Computed values

| Compound | Symmetry | System | Functional | Remark | Formation energy per atom [eV per atom] | experimental value |
|---|---|---|---|---|---|---|
| intermetallic Fe3CoPdPt | P2/m | periodic 1/1 multilayer | PET-OMat-S (machine-learned potential) | - | -0.09 | - |
| intermetallic Hf4Pd | I4/mmm | - | PET-OMat-S (machine-learned potential) | - | -0.28 | - |
| sodium lithium tantalum oxide (NaLiTa2O6) | R3 | periodic 2/2 multilayer | SevenNet-l3i5 (machine-learned potential) | - | -2.66 | - |
| intermetallic Pt3Cu2 | R-3m | - | MACE-MPA-0 (machine-learned potential) | - | -0.07 | - |
| RbBrCl2 | R-3m | - | hybrid DFT (HSE06) | - | -1.08 | RbBrCl2 (phase not stated): formation enthalpy -116.2 kcal/mol (298 K) |
| NiAs-type IrSn | P63/mmc | - | PET-MAD-S 1.6 (machine-learned potential) | - | -0.24 | - |
| intermetallic PtPdNiAl | Pmmm | - | hybrid DFT (HSE06) | - | -0.83 | - |
| Cu3AsS4 | P-43m | - | DFT-PBEsol | - | -0.24 | Cu3AsS4 (Pmn21): formation enthalpy -172.2 kJ/mol (powder, 298 K, EMF) |
| Ti2RuIr | Fm-3m | - | SevenNet-l3i5 (machine-learned potential) | - | -0.82 | - |
| Zn4SSeTe2 | I-4 | - | TM | doubtful: it includes the strain energy of another functional's geometry | -0.49 | - |
| lanthanum iron germanide (LaFeGe) | P4/nmm | - | MACE-MPA-0 (machine-learned potential) | - | -0.48 | - |
| potassium rubidium copper carbide (KRbCu2C4) | P4/mmm | periodic 2/2 multilayer | DFT (LDA) | doubtful: it includes the strain energy of another functional's geometry | 0.55 | - |
| YZrCo2Al | Imm2 | - | DFT (r2SCAN) | - | -0.30 | - |
| intermetallic WRh2Ni | I4/mmm | - | PET-OMat-S (machine-learned potential) | - | -0.21 | - |
| intermetallic TaFe4Zn | F-43m | - | hybrid DFT (HSE06) | doubtful: it includes the strain energy of another functional's geometry | 0.20 | - |
| HfPdNiGa | F-43m | - | DFT (r2SCAN) | - | -0.63 | - |